First-principles data

chromous chloride (CrCl2) (Pnnm); revPBE (remark: it relaxed far from the starting structure); theoretical least direct gap 1.73 eV
GdPt2 (Fd-3m); HSE06+D3; lattice constant a 7.552 Å [experiment: a = 7.577 Å (C15 Cu2Mg type)]
3C-carborundum; revPBE+D3; elastic constant C33 396 GPa; elastic constant C44 253 GPa; elastic constant C66 253 GPa [experiment: C44 = 256 GPa (zinc blende (3C, beta), quoted earlier experiment)]
YCrO4 (I41/amd); r2SCAN+D4; volume 13 Å³ per atom [experiment: volume = 13.17 Å³/atom (diffraction)]
EuMg2Sb2 (P-3m1); LAK (remark: in its own antiferromagnetic order); net magnetic moment 0.0 μB per atom [experiment: saturation moment per atom = 1.4 μB (trigonal CaAl2Si2-type, single crystal, in a saturating field, 1.8 K, isothermal magnetization up to 5.5 T)]
cadmoselite (cadmium(II) selenide); HSE06+D3; elastic constant C33 88.4 GPa; elastic constant C44 12.7 GPa; elastic constant C66 14.0 GPa [experiment: C33 = 84.5 GPa (at room temperature, on a single crystal), C44 = 13.2 GPa, C66 = 14.4 GPa (wurtzite, single crystal)]
1T-chromium ditelluride (P-3m1); r2SCAN; spin moment of Cr 2.99 μB
α-CsCl (Pm-3m); r2SCAN+D3 (remark: without LO-TO splitting); highest zone-center phonon frequency 101 cm⁻¹ [experiment: CsCl (Pm-3m): highest zone-centre phonon = 101 cm⁻¹ (film, far-infrared transmission)]
ThSi2-type uranium disilicide; PET-OMat (a learned potential that was trained on PBE), at its own relaxed structure and not DFT's; volume 18 Å³ per atom [experiment: volume = 18.14 Å³/atom (diffraction)]
rocksalt lead(II) telluride (Fm-3m); PBEsol (remark: of the electrons alone, at long wavelengths); refractive index 5.51; birefringence 0.000 [experiment: refractive index = 5.48 (at 18520 nm)]
EuPO4 (P21/c); vdW-DF3-opt2; lattice constant a 6.388 Å; lattice constant b 6.923 Å; lattice constant c 8.076 Å; cell angle β 126.36 degrees [experiment: b = 6.862 Å (diffraction, on the paper's own axes)]
orthorhombic strontium metaplumbate (Pnma), at the r²SCAN equilibrium geometry; G0W0@r2SCAN; theoretical least direct gap 1.57 eV [experiment: band gap = 1.76 eV (optical)]
rutile-type cobalt difluoride; BLYP; isotropic shear modulus 32.1 GPa; isotropic Young's modulus 86.8 GPa; isotropic Poisson's ratio 0.350; elastic constant C11 110 GPa; elastic constant C12 88.4 GPa; elastic constant C13 76.5 GPa [experiment: shear modulus = 39.2 GPa (single crystal, Voigt-Reuss-Hill average of measured single-crystal constants), Poisson's ratio = 0.347 (rutile, 298 K, Hill average from single-crystal elastic constants, ultrasonic pulse)]
CsTa3O6(SeO3)2 (P-3m1), at the r²SCAN equilibrium geometry; G0W0@r2SCAN; theoretical band gap 4.8 eV
BiVO2(SeO3)2 (P2_1/c); r2SCAN0; lattice constant a 6.797 Å; lattice constant b 7.091 Å; lattice constant c 27.178 Å; cell angle β 90.15 degrees
2MC-Sb5O7I; SCAN; theoretical least direct gap 2.96 eV [experiment: optical gap = 3.3 eV (2MC, single crystal, 298 K, optical absorption edge)]